Simulation summary

* Mg5Te3O12 [P1, triclinic]: r2SCAN+rVV10 bulk elastic modulus 46 GPa
* RhCuRb2Cl6 [C2/c, monoclinic]: HSEsol calculated energy band gap 2.23 eV
* SrV2O6 [C2/m]: r2SCAN+rVV10 volume 14.9 A^3/atom; vs expt.: SrV2O6 (Pnma): volume = 12.49 Å³/atom (diffraction)
* AgSrTeF [P4/nmm]: r2SCAN meta-GGA calculated energy band gap 1.86 eV
* EuMgGa [Pnma]: r2SCAN meta-GGA calculated energy band gap 0.00 eV
* vacancy-ordered double perovskite rubidium hexabromotitanate(IV): DFT (PBE) calculated smallest valence-to-conduction band separation at the same k-point 1.53 eV
* AlGa3CaSr [P3m1, trigonal]: r2SCAN meta-GGA G 35 GPa, modulus of elasticity 84 GPa
* manganese(III) fluoride (MnF3) [P21/c, monoclinic]: r2SCAN+U theoretical density 3.66 g/cm^3, E_hull (compound itself excluded from the hull) -91 meV per atom; vs expt.: MnF3 (triclinic, distorted rhombohedral, P-1): density = 3.66 g/cm³ (powder, X-ray diffraction)
* FeOsO4 [I41md]: r2SCAN+U theoretical density 8.06 g/cm^3
* IrAsP [P21/c, monoclinic], gap: HSE06, wavelength: 589, thickness: 500: an independent-particle absorption spectrum (r2SCAN, shifted to HSE06's gap) calculated optical absorption edge minus bandgap 0.50 eV, spread in the absorption edge across light polarizations 0.20 eV, linear absorption coefficient at a wavelength of 589 nm 7.05 per μm, theoretical maximum solar cell efficiency for a film 500 nm thick 17.6 %, index of refraction at 589 nm 4.86, Δn at 589 nm 0.614
* Mn3CoO4 [Pm, monoclinic]: HSE06 hybrid DFT magnetic moment per atom 0.25 μB per atom
* HoPt [Pm-3m]: DFT (PBE) theoretical density 14.21 g/cm^3, DOS at the Fermi level 0.52 per eV per atom